Task: estimate the PET-OMat-S (machine-learned potential) result for zb-MnAs.
Answer: volume 23 A^3/atom
In experiments on MnAs (Pnma), the volume is 16.73 Å³/atom (diffraction).

Q: What does LDA give for ScYN2 (scandium yttrium nitride) (P4/mmm, #123)?
A: The elastic constant C44 is 144.0 GPa, the VRH Poisson's ratio is 0.201, the longitudinal wave velocity of the polycrystalline aggregate is 8.593 km/s, the transverse sound velocity vt of the polycrystalline aggregate is 5.254 km/s and the θD from elastic constants is 743.1 K.